First-principles data

filled skutterudite LaFe4P12, neutral P antisite on the Fe site (P_Fe), 34-atom cell / LDA (remark: doubtful: the average over energy may be far from the value at the Fermi level itself, and can even change the other way) / mean density of states in a window of roughly ±0.4 eV centred on E_F 0.144 states/eV per atom
K2TeCl6 [Fm-3m] / revPBE+D3 / formation energy -1.52 eV per atom
C15 HfMo2, Nb-on-Hf substitution (Nb_Hf), 1 in 8 / PBEsol / unit cell dimension a 7.482 Å / ⟨d_NN⟩ (dopant site, 16-fold coordination) 3.128 Å / per-atom volume change ΔV/V_0 -0.495 %
TiTaAlC [P-3m1], Zn substituting for Al, 1 in 8 / r²SCAN+SOC / mean density of states in a window of roughly ±0.4 eV centred on E_F 0.314 states/eV per atom
Ag2CuAl [Cm], (010) surface, 8.9 Å film / PET-OMat-S (machine-learned potential) / surface formation energy 1.13 J/m2
Y2Sc3N5 [C2/m] / LDA (remark: doubtful: it includes the strain energy of another functional's geometry) / formation energy -2.43 eV per atom
TiNiSi2 [Pmn21], (100) surface, 7.6 Å film / PBEsol / surface formation energy 1.63 J/m2
PtNiTe2 [R3m], (11-20) face, 3.9 Å film / LDA / VBM depth below vacuum 5.19 eV
Cs2PdC2 [P-3m1] / PET-MAD-S 1.6 (machine-learned potential) / cell volume per atom 29.4 Å³ per atom; vs expt.: volume 29.02 Å³/atom (diffraction)
CeB6 [Pm-3m] / PET-OMat-S (machine-learned potential) / cell volume per atom 10.0 Å³ per atom; vs expt.: volume 10.11 Å³/atom (100 K, diffraction)
InAl2PAs2 [I-4m2] / revTPSS (remark: doubtful) / electron effective mass m* 0.33 m0
TiTaAl6 [Cmmm], neutral vacant Ti site (Va_Ti), 32-atom cell / rSCAN / mean density of states in a window of roughly ±0.4 eV centred on E_F 0.272 states/eV per atom
MgZn4S5 [R3m] / WC (remark: doubtful: it includes the strain energy of another functional's geometry) / formation energy -1.02 eV per atom
Co2GeSi [P21] / PBEsol / unit cell dimension a 4.474 Å / b-axis lattice constant 4.475 Å / lattice constant c 4.485 Å
MgS [P3m1], neutral vacant Mg site (Va_Mg) (site 6 of 8), 64-atom cell / PBE / net spin magnetization integrated over the cell 2 Bohr magnetons / largest single-site spin moment (m_max) 0.378 Bohr magnetons
ZrGeO4 [P4/nbm], Bi-on-Ge substitution (Bi_Ge), 1 in 4 / r²SCAN+D3(BJ)-ATM / substitution energy E_sub 3.93 eV